{"compound": "Sr2TiRuO6", "space_group": "P4/mmm, #123", "system": "biaxially strained by +1.2% in the (100) plane", "method": "PBEsol", "magnetic moment [μ_B/atom]": 0.0}
{"compound": "RuCo", "space_group": "R-3m", "method": "PBEsol", "remark": "not the ground state; doubtful", "magnetic moment [μ_B/atom]": 0.3}
{"compound": "Sr2RuNbO6", "space_group": "I4/m, #87", "system": "+1.5% biaxial strain in (001), no Poisson relaxation", "method": "PBEsol+D3(BJ)-ATM", "magnetic moment [μ_B/atom]": 0.1}
{"compound": "CrVO4-type PVO4", "space_group": "Cmcm", "method": "PBEsol0", "remark": "not the ground state", "magnetic moment [μ_B/atom]": 0.3}
{"compound": "Mn6O5F7", "space_group": "C2", "method": "r²SCAN", "magnetic moment [μ_B/atom]": 1.4}
{"compound": "FeCo3PdNi3", "space_group": "P-4m2, #115", "system": "uniaxial strain ε = +1.2% along [001]", "method": "LDA", "magnetic moment [μ_B/atom]": 1.2}
{"compound": "InFeO3", "space_group": "R-3c, #167", "method": "r²SCAN", "magnetic moment [μ_B/atom]": 0.9}
{"compound": "FeCoPdNi", "space_group": "Pmmm", "system": "+3% biaxial strain in the (100) plane", "lab value": "unstrained Fe0.25Co0.25Ni0.25Pd0.25 (alloy, Fm-3m): saturation moment per atom 1.478 μB (magnetization isotherm at 50 K)", "method": "PBE", "magnetic moment [μ_B/atom]": 1.4}
{"compound": "ZrTi2TaVN5", "space_group": "Imm2, #44", "system": "uniaxial ε_[001] = -4.5%, ε⊥ = 0", "method": "r²SCAN", "magnetic moment [μ_B/atom]": 0.2}
{"compound": "CuMnAs", "space_group": "Pmm2", "system": "+0.5% biaxial strain in the (001) plane", "method": "PBEsol", "magnetic moment [μ_B/atom]": 1.0}
{"compound": "Cr2N", "space_group": "P-31m", "system": "on the lattice of Ta2N", "method": "PBE", "magnetic moment [μ_B/atom]": 0.5}
{"compound": "lanthanum ferrite", "space_group": "Pm-3m, #221", "lab value": "LaFeO3 (orthorhombic perovskite, Pnma): saturation moment per atom 0.0088 μB (single crystal, in a saturating field, weak ferromagnetic moment of canted antiferromagnet)", "method": "PBE", "magnetic moment [μ_B/atom]": 0.6}
{"compound": "Fe2CoPd", "space_group": "P4/mmm, #123", "system": "biaxially strained by -1.2% in the (001) plane", "method": "PBE", "magnetic moment [μ_B/atom]": 1.9}
{"compound": "KLaRu2O6", "space_group": "P4/mmm, #123", "method": "PBE", "magnetic moment [μ_B/atom]": 0.1}
{"compound": "CrNiSe2", "space_group": "P-3m1, #164", "system": "at 5 gigapascals", "method": "HSE06", "magnetic moment [μ_B/atom]": 0.5}
{"compound": "MgCoTe2", "space_group": "P-4m2, #115", "method": "PBEsol", "remark": "not the ground state; doubtful", "magnetic moment [μ_B/atom]": 0.3}
{"compound": "Ta2Fe3Ga", "space_group": "P6_3/mmc, #194", "method": "PBEsol", "magnetic moment [μ_B/atom]": 0.7}
{"compound": "Cs2Fe2Ta4O13", "space_group": "C2/m, #12", "method": "PBE+U", "magnetic moment [μ_B/atom]": 0.4}
{"compound": "La2FeAlO6", "space_group": "Fm-3m", "method": "PBE", "magnetic moment [μ_B/atom]": 0.5}
{"compound": "Cs2Cr6O13", "space_group": "C2/m, #12", "method": "PBE+U", "magnetic moment [μ_B/atom]": 0.6}
{"compound": "Sr2ZrMnO6", "space_group": "P4/mmm, #123", "method": "PBE", "remark": "not the ground state", "magnetic moment [μ_B/atom]": 0.3}
{"compound": "MoSbF", "space_group": "P-6m2", "method": "MS2", "magnetic moment [μ_B/atom]": 0.1}
{"compound": "VFeS2F2", "space_group": "Pmm2, #25", "system": "at 8 gigapascals", "method": "SCAN", "magnetic moment [μ_B/atom]": 0.5}
{"compound": "Mn2GaSi", "space_group": "Pmn2_1, #31", "system": "ferromagnetic", "method": "AM05", "magnetic moment [μ_B/atom]": 1.1}
{"compound": "Rb2NaFeF6", "space_group": "Fm-3m, #225", "method": "PBE+U", "magnetic moment [μ_B/atom]": 0.5}
{"compound": "MnVN2Br2", "space_group": "P-6m2", "system": "-0.75% biaxial strain in the (0001) plane", "method": "rev-vdW-DF2", "magnetic moment [μ_B/atom]": 0.9}
{"compound": "inverse Heusler Ti2CoSi", "system": "biaxially strained by -2% in the (001) plane", "method": "LDA", "magnetic moment [μ_B/atom]": 0.7}
{"compound": "Hf2ZrVS8", "space_group": "P-3m1, #164", "method": "LDA", "magnetic moment [μ_B/atom]": 0.1}
{"compound": "Ca2FeO3F", "space_group": "P4/nmm", "method": "r²SCAN", "magnetic moment [μ_B/atom]": 0.0}
{"compound": "HfTi2VO8", "space_group": "Cm, #8", "method": "r²SCAN+rVV10", "magnetic moment [μ_B/atom]": 0.1}
{"compound": "IrCo3", "space_group": "Pm-3m", "method": "SCAN", "magnetic moment [μ_B/atom]": 1.6}
{"compound": "CoPtAl2", "space_group": "P4/mmm", "method": "PBEsol", "magnetic moment [μ_B/atom]": 0.2}